Calculated properties

| Formula | Symmetry | Case | Theory | Result | lab value |
|---|---|---|---|---|---|
| monoclinic magnesium zinc oxide MgZn3O4 | Pm, No. 6 | +1.5% shear strain between [001] and [100] | DFT (r2SCAN) | calculated band gap E_g 1.82 eV | Mg0.25Zn0.75O (alloy, wurtzite, P63mc): band gap = 3.8 eV (film, 300 K, optical absorption) |
| monoclinic Sn3S2Se | C2/m, No. 12 | +2% uniaxial strain along [001], other dimensions held | rev-vdW-DF2 | electron effective mass 0.24 m0 | - |
| orthorhombic niobium tungsten molybdenum selenide Nb2WMoSe8 | Pmm2, No. 25 | - | DFT (PBE) | electronic DOS in a window of about ±0.4 eV centered on the Fermi energy 0.471 states/eV per atom | - |
| monoclinic tantalum niobium carbide Ta2Nb4C3 | Cm, No. 8 | - | DFT (r2SCAN) | electronic DOS in a window of about ±0.2 eV centered on the Fermi energy 0.263 states/eV per atom | - |
| rhombohedral cadmium zinc telluride CdZnTe2 | R3m, No. 160 | at 2 GPa | DFT (PBE) | lattice parameter a 4.445 Å; unit-cell parameter c 21.97 Å; mass density 5.739 g/cm³; average distance from each atom to its closest neighbor 2.686 Å; smallest first-neighbour distance of zinc 2.636 Å; maximum distance from Zn to its first-shell neighbors 2.687 Å | - |
| AuIn3 | Pm-3n | - | DFT (r2SCAN) | heat of formation 0.01 eV/atom | - |
| orthorhombic BaFeSTe | Pmm2, No. 25 | - | DFT (PBEsol) | mass density 5.725 g/cm³; average distance from each atom to its closest neighbor 2.630 Å; lattice parameter a 4.579 Å; b lattice parameter 4.770 Å; unit-cell parameter c 9.371 Å; average Fe-site bond length (5 nearest neighbors) 2.501 Å | - |
| ZnSnO2 | P4mm | on the lattice of CdSnO2 | HSE06@PBE | calculated min. direct gap 2.547 eV | - |
| WMoN2 | Pmm2 | - | vdW-DF-cx | volume 10.1 Å^3/atom | - |
| cubic titanium disulfide | Fd-3m, No. 227 | +2.25% biaxial strain in the (001) plane, other dimensions held | PET-OMAD-S+D3(BJ) (machine-learned potential) | elastic strain energy 6.477 meV per atom; mean in-plane stress (negative in compression) 2.592 GPa | - |
| AgCu2Sn | Amm2 | - | SevenNet-0 (machine-learned potential) | heat of formation 0.04 eV/atom | - |
| trigonal Co-Al compound CoAl2 | P-3m1, No. 164 | - | EAM (force field) | lowest optical phonon frequency at Γ (imaginary shown as negative) 171.9 cm⁻¹ | - |